Calculated properties

Experiment gives unstrained MnFeCoSn (F-43m) a saturation moment per atom of 1.025 μB (5 K, SQUID-VSM magnetometry). r²SCAN gives MnFeCoSn (Pmmm) (constrained to the MnCoRuSn lattice) a magnetic moment of 1.85 μ_B/atom.
SevenNet-0 (machine-learned potential) gives Cu2HgSnSe2Te2 (Fmm2) (+1% uniaxial strain along [010]) a lowest q = 0 optical phonon frequency ν_opt (minus sign if imaginary) of 30.99 1/cm.
When Se (P3221) at ambient pressure is measured, the highest zone-centre phonon is 237 cm⁻¹ (Raman-active A1 mode). r2SCAN+D3(BJ) gives cyclohexaselenium (selenium) (under 8 GPa) (remark: without LO-TO splitting) a highest Γ-point phonon frequency of 227 1/cm.
PET-MAD-S 1.6 (machine-learned potential) gives ordered TaPTe0.5Se0.5 (C2) a volume per atom of 18.6 Å3/atom.
r²SCAN gives In6P2AsSb3 (P3m1) a computed band gap E_g of 0.00 eV.
GGA-PBEsol gives MgY4Se7 (Cm) (+3% uniaxial strain along [010], other dimensions held) (remark: doubtful) a static dielectric constant of 21.7.
DFT-LDA predicts that MgCaO2 (R-3m) ((0001)-plane biaxial strain: -2.4%) has a computed E_g (direct) of 4.952 eV.
GGA-PBEsol predicts that Y2Pd4SnSi3 (Amm2) (remark: without LO-TO splitting) has a highest Γ-point phonon frequency of 426 1/cm.
DFT-LDA gives PbZnSe2 (R3m) a formation energy per atom of -0.48 eV per atom.
PBEsol+DMFT predicts that TaNiGe (Pnma) has a maximum long-time d-shell magnetic moment in the paramagnetic phase of 0.035 Bohr magnetons, a maximum instantaneous local moment of a d shell of 0.996 Bohr magnetons and a QP mass enhancement of 1.119.
rVV10 gives PdSnSeS2 (C2/m) a volume per atom of 25.1 Å3/atom.
SCAN+rVV10 gives SrZrN2 (P4/nmm) a volume per atom of 16.9 Å3/atom.
HSE06+D3 predicts that SeO2 (selenium dioxide) (Pmc2_1) (uniaxial strain ∥ [010]: +3%) has a computed E_g (direct) of 5.559 eV.
TPSS gives CsBeP (P6_3/mmc) a computed band gap E_g of 0.46 eV.
GGA-PBEsol gives PbGe2Si5 (I-42m) a bulk modulus of 74 GPa.
r²SCAN gives LiScPtSn (F-43m) (+1% biaxial strain in the (001) plane) a volume per atom of 17.2 Å3/atom.
GGA-PBEsol gives Ba3Zn2P4 (C2/m) a volume per atom of 24.8 Å3/atom.
GGA-PBEsol gives Pd5Ge7 (I4mm) an electronic DOS in a window of about ±0.4 eV centered on the Fermi energy of 0.388 states/eV per atom, a G_Hill of 34.58 GPa, a Hill-averaged Young's modulus of 95.02 GPa, a C11 of 181.0 GPa, a C12 of 105.1 GPa and a C13 of 97.82 GPa.
DFT-LDA gives CaZr2Ru2 (I4/mmm) an electronic DOS in a window of about ±0.2 eV centered on the Fermi energy of 0.649 states/eV per atom.
DD-r2SCANH+SOC gives Bi3GaSe6 (R3m) (constrained to the Bi3InSe6 lattice) (remark: doubtful: the k-points may have missed a band edge, or a crossing of bands) a computed E_g (direct) of 0.426 eV.
r2SCAN+D3(BJ) gives Ti3Si4C7 (R3m) ((10-10)-plane biaxial strain: -1%) a volume per atom of 11.2 Å3/atom.
Experimentally, unstrained SnO2 (P42/mnm) has a thermal conductivity of 30.3 W/(m K) (ceramic, 311 K, 98% SnO2, bulk density 6.62 g/cm3) and a thermal conductivity of 98 W/(m K) (along c, 300 K). Experimentally, unstrained SnO2 (rutile, P42/mnm) has a thermal conductivity of 55 W/(m K) (in the basal plane). GGA-PBEsol gives rutile tin dioxide (uniaxial strain ∥ [110]: -3%) a lowest q = 0 optical phonon frequency ν_opt (minus sign if imaginary) of 79.71 1/cm, an average lattice thermal conductivity at 300 K of 34.12 W m-1 K-1, a κ_ph(300 K) perpendicular to the c axis of 29.92 W m-1 K-1, a c-axis lattice thermal conductivity at 300 K of 42.53 W m-1 K-1 and a κ_l,avg (300 K, no isotope scattering) of 35.64 W m-1 K-1.
HSE gives Zn3SeTe2 (P6_3mc) (remark: doubtful: it includes the strain energy of another functional's geometry) a formation energy per atom of -0.67 eV per atom.
PBEsol on HSE06 bands + spin-orbit coupling predicts that Al3AsSb2 (P3m1) (under 0.5 GPa) has an electron mobility averaged over all directions at 300 K of 2634 cm²/Vs, a μ_n (⊥ c, T = 300 K) of 2883 cm²/Vs, a μ_e,∥c (300 K) of 2136 cm²/Vs, a μ_p at 300 K (isotropic average) of 762.0 cm²/Vs, a hole drift mobility μ_p (⊥ c, T = 300 K) of 1053 cm²/Vs and a hole mobility parallel to c at T = 300 K of 180.0 cm²/Vs.